DFT results

Compound & Space group & Case & Functional & Result & expt. \\
\hline
cinnabar-type HgSe & - & - & r²SCAN+rVV10 & atomic volume 26.1 Å^3/atom & HgSe (F-43m): volume = 27.98 Å³/atom (diffraction) \\
Sc3O4 & Fd-3m & - & DFT (PBEsol) & E$_{form}$ -3.39 eV atom⁻¹ & - \\
TlAgBi$_{2}$SnSe$_{2}$S$_{3}$ & R3m & - & r²SCAN+rVV10 & ρ 7.23 g/cm³; signed distance to the hull of all other phases (positive above) 32 meV/atom & - \\
Li$_{3}$YAs$_{2}$ & P-3m1 & - & r2SCAN meta-GGA & atomic volume 17.5 Å^3/atom & - \\
(100) GeSi$_{4}$C$_{5}$ surface & I-4m2 & - & r2SCAN meta-GGA & surface energy 3.08 J m-2 & - \\
Ag3BiO3 & R3c & - & optB86b-vdW & atomic volume 16.7 Å^3/atom & Ag3BiO3 (I41): volume = 15.83 Å³/atom (diffraction) \\
irarsite (IrAsS) & P2$_{1}$3 & - & r²SCAN+rVV10 & ρ 10.22 g/cm³; signed distance to the hull of all other phases (positive above) 5 meV/atom; cohesive energy (E$_{coh}$) 5.29 eV atom⁻¹ & IrAsS (pyrite-type derivative): density = 10.23 g/cm³ (298 K, X-ray density) \\
LiNiAsO4 & Pnma & - & r²SCAN+U & atomic volume 10.6 Å^3/atom & - \\
SrLu3GaSiO9 & P21/c & temperature: 300 & r2SCAN meta-GGA & four-phonon scattering rate of heat-carrying phonons normalized to their total rate at 300 K (Boltzmann equation, r2SCAN functional) 16.0 %; phonon MFP at 50% of cumulative κ$_{L}$ at 300 K from the Boltzmann transport equation with r2SCAN 32.9 nm & - \\
WMo$_{2}$S$_{6}$ & Cmcm & - & HSE06+D3 & E$_{form}$ -0.95 eV atom⁻¹ & - \\
TiW$_{3}$N$_{4}$ & Pm-3m & - & G0W0 from r²SCAN & G0W0 quasiparticle lifetime of electrons 2 eV above the Fermi level 3.3 fs; electron IMFP at 2 eV (G0W0) 1.2 nm; electron IMFP at 5 eV (G0W0) 0.7 nm; inelastic lifetime τ of 2 eV holes in the G0W0 approximation 4.0 fs; inelastic mean free path (IMFP) of 2 eV holes from G₀W₀ 3.6 nm & - \\
Sc$_{4}$Te$_{3}$I$_{2}$ & P-3m1 & - & r2SCAN meta-GGA & plasma frequency for light polarized along b 3.90 eV & - \\
(112) ThRuAsO surface & P4/nmm & - & r2SCAN meta-GGA & surface energy 1.29 J m-2 & - \\
W$_{5}$Re$_{3}$ & P-4m2 & - & r2SCAN meta-GGA & ω$_{log}$ 14.4 meV; λ$_{L}$ (clean limit, r2SCAN) 65 nm; coherence length ξ of the defect-free superconductor calculated with the r2SCAN functional 16 nm; spread of SC gap Δ(k) over the FS, r2SCAN 20 %; λ⟨ω²⟩ (r2SCAN) 308 meV² & - \\
Mg2AlNbO6 & R3 & temperature: 300 & Boltzmann equation in PET-MAD, on a structure that the potential relaxed and DFT didn't & average κ$_{L}$ at 300 K (MLIP, BTE) 8.58 W/(m K); lattice thermal conductivity along the most conductive direction at 300 K from the Boltzmann transport equation with a machine-learned potential 8.80 W/(m K); κ$_{L}$ along the lowest-κ direction at 300 K (MLIP, BTE) 8.14 W/(m K); lattice thermal conductivity anisotropy ratio κ$_{max}$/κ$_{min}$ at 300 K (BTE, machine-learned potential) 1.08; average lattice thermal conductivity without isotope scattering at 300 K from the Boltzmann transport equation with a machine-learned interatomic potential 8.63 W/(m K); average phonon linewidth-to-frequency ratio at 300 K from the Boltzmann transport equation with a machine-learned interatomic potential 1.60 % & - \\
AlSi7C8 & F-43m & - & r2SCAN meta-GGA & atomic volume 10.6 Å^3/atom & - \\
Li$_{3}$SrNiBi$_{5}$ & C2/m & - & r2SCAN meta-GGA & hyperbolic window width ΔE 0.77 eV; C*$_{ab}$ 10; CIELAB lightness 84; color coordinate a* -2; color coordinate b* 10; lowest plasma energy ħω_p over all polarisations 1.32 eV & - \\
K2LiSi4As5Te2 & Cmc21 & - & r2SCAN meta-GGA & atomic volume 27.0 Å^3/atom & - \\
YMg4Al7C8 & P3m1 & - & HSE06 hybrid DFT & calculated minimum vertical gap between the valence and conduction bands 2.12 eV; calculated E$_{g}$ (with SOC) 2.06 eV; ρ 3.27 g/cm³; signed distance to the hull of all other phases (positive above) 66 meV/atom & - \\
KBaBiUO$_{7}$ & Imma & - & the learned potential PET-OMATPES, at its own relaxed structure and not DFT's & volume V after geometry optimisation with a machine-learned force field 16.36 Å^3/atom; E$_{f}$ (MLIP energies, MLIP-relaxed geometries) -2.478 eV atom⁻¹; ML-potential decomposition energy (negative if stable, all structures relaxed with the same potential) 10 meV/atom & - \\
Li$_{2}$CaSn$_{2}$Te$_{4}$ & R-3m & carriers: holes, per-atom: 0.05 & r2SCAN meta-GGA & superconducting T$_{c}$ at 0.05 holes/atom (r2SCAN) 0.9 K; r2SCAN-based critical temperature for superconductivity in anisotropic theory under p-type doping of 0.05 holes per atom 1.1 K; r2SCAN electron-phonon coupling constant λ at a doping of 0.05 holes per atom 0.47; logarithmic average frequency of the Eliashberg function α²F(ω) from r2SCAN with 0.05 doped holes per atom 9.1 meV & - \\
Y2WN4 & Pnma & - & first-order quasi-harmonic phonons in HSE06 (with r²SCAN's k-mesh correction) & HSE06 volume at 300 K including vibrational effects 15.46 Å^3/atom; degree of cancellation of the positive part of the thermal expansion by negative-γ phonon modes at 300 K with the HSE06 hybrid functional 1 % & - \\
Na2Ta4O11 & R-3c & - & r²SCAN+U & ρ 7.69 g/cm³ & density = 7.706 g/cm³ (natrotantite, calculated from X-ray cell) \\
(001) Ta$_{3}$Mo$_{4}$Re$_{2}$Fe surface & P4/mmm & - & r2SCAN meta-GGA & surface energy 3.10 J m-2 & - \\